## rubidium hydroxide (RbOH) [Cmc2₁]
r2SCAN meta-GGA results
cell volume per atom: 16 A^3/atom

## CsDyZnSe₃ [Cmcm]
r2SCAN meta-GGA results
cell volume per atom: 30 A^3/atom
measured: volume = 29.59 Å³/atom (153 K, diffraction)

## Na₂CoFeO₄ [P2/m]
r2SCAN meta-GGA results
cell volume per atom: 10 A^3/atom

## lithium aluminium hydride (LiAlH₄) [I4₁/a]
DFT (PBE) results
cell volume per atom: 9 A^3/atom
measured: LiAlH4 (P21/c): volume = 11.47 Å³/atom (diffraction)

## BaMnCl4 [Cmc21]
r2SCAN+U+rVV10 results
cell volume per atom: 26 A^3/atom

## RbAg₃O₂ [Cccm]
r2SCAN meta-GGA results
cell volume per atom: 23 A^3/atom

## U₂Al₃C₄ [P6₃/mmc]
r2SCAN meta-GGA results
cell volume per atom: 13 A^3/atom

## KSr2LaTe4 [P21/m]
r2SCAN+rVV10 results
cell volume per atom: 38 A^3/atom

## potassium tetratitanate (K₂Ti₄O₉) [C2/m]
r2SCAN meta-GGA results
cell volume per atom: 13 A^3/atom

## Li₂Au₂Si [Fdd2]
r2SCAN meta-GGA results
cell volume per atom: 19 A^3/atom

## BaB2O3F2 [P21]
r2SCAN meta-GGA results
cell volume per atom: 11 A^3/atom

## Mn₃O₄Br [P4/nmm]
DFT (PBE) results
cell volume per atom: 17 A^3/atom